Computed values

| Crystal | Symmetry | Case | Functional | Remark | Result |
|---|---|---|---|---|---|
| tetragonal Ho$_{8}$Bi$_{3}$O$_{8}$Te | P4/mmm | pH: 7 | a Pourbaix diagram (r²SCAN, with tabulated energies of ions and oxides) | - | Pourbaix decomposition energy at pH 7 and 1.23 V 1.63 eV/atom; dissolved plus gaseous atom fraction on an O- and H-free basis (pH = 7, E = 1.23 V) 67 %; Pilling–Bedworth ratio for the O-containing solids formed at pH 7 and 1.23 V 0.4 |
| orthorhombic Sr$_{18}$PdTi$_{6}$Ge$_{2}$O$_{36}$ | Fmmm | - | r2SCAN meta-GGA | - | total magnetic moment per atom 0.0 μB/atom |
| orthorhombic ZnAlNOF$_{6}$ | Pnma | (110)-oriented surface | r²SCAN+rVV10 | - | surface formation energy 0.6 J m⁻² |
| cubic V$_{6}$GaSi | Pm-3 | - | DFT (PBEsol) | - | shear modulus of elasticity 46 GPa; Young's modulus 127 GPa |
| MgRu2Ir3 | P-62m | - | r2SCAN meta-GGA | - | compression modulus 269 GPa |
| trigonal trimagnesium diantimonide | - | - | strained cells' stresses (r²SCAN+rVV10) | - | P-wave modulus (AMSET input) 75 GPa |
| Mg3H2O2 | R-3m | - | r²SCAN+rVV10 | - | total magnetic moment per atom 0.0 μB/atom |
| monoclinic HfV$_{3}$O$_{8}$ | Pc | temperature: 300, mass of: Hf, mass: 50.9 | Boltzmann equation in r²SCAN+U, with Hf's mass set to 50.9 | without scattering by spins | r2SCAN+U Boltzmann-transport lattice thermal conductivity κ$_{lat}$ at 300 K, averaged over x, y and z, with the mass of one element artificially changed 3.42 W/(m·K); maximum directional κ$_{lat}$ at T = 300 K from the phonon BTE with r²SCAN+U force constants and an artificial mass for one element 4.12 W/(m·K); lattice thermal conductivity along the least conductive direction at 300 K (BTE, r2SCAN+U, atomic mass of one element modified) 3.05 W/(m·K); ratio of highest to lowest directional lattice thermal conductivity at 300 K from the Boltzmann transport equation with r2SCAN+U and a modified atomic mass for one element 1.35; average κ$_{L}$ without isotope scattering at 300 K (r2SCAN+U BTE, one element's mass changed) 3.42 W/(m·K); κ$_{L}$ along a at 300 K (r2SCAN+U BTE, one element's mass changed) 3.94 W/(m·K) |
| rhombohedral CaFe$_{3}$NiP$_{12}$ | R-3 | - | r²SCAN with spin-orbit coupling | - | E$_{inv}$ (r2SCAN, negative for inverted bands) -0.24 eV |
| monoclinic Ni$_{2}$RhIr$_{2}$ | C2/m | - | r²SCAN+rVV10 | the magnetic order is undecided | total magnetic moment per atom 0.1 μB/atom |
| monoclinic Be$_{2}$Si$_{2}$As$_{3}$P | C2 | - | perturbation theory (r²SCAN) | - | ε$_{∞}$ (AMSET input) 9.4 |
| TiTa2SbTe6 | Fmm2 | - | HSE06 hybrid DFT | - | computed smallest direct band-gap energy E$_{g}$,dir 0.96 eV |